At the PET-OMat-S (machine-learned potential) level, Au7In3 [C2] shows a volume of 19.4 Å³ per atom. In the lab, Au7In3 (P-3) shows a volume of 18.32 Å³/atom (diffraction). According to PET-MAD-S 1.6 (machine-learned potential), GaInO3 [R3c, rhombohedral] has a volume of 11.0 Å³ per atom. Experiment gives GaInO3 (P63/mmc) a volume of 11.42 Å³/atom (diffraction).